DFT results

Nb14S5 (Pnma) by DFT (PBEsol) → V/N 16.0 Å3/atom; vs lab value: volume = 16.24 Å³/atom (diffraction)
ScInTe₃ (No. 156) by r²SCAN+rVV10 → V/N 33.3 Å3/atom
half-Heusler MnIrSb (No. 216) by DFT (r2SCAN) → V/N 19.1 Å3/atom
Zn₈Ge₈Sb₁₅P (No. 5) by HSEsol → V/N 27.1 Å3/atom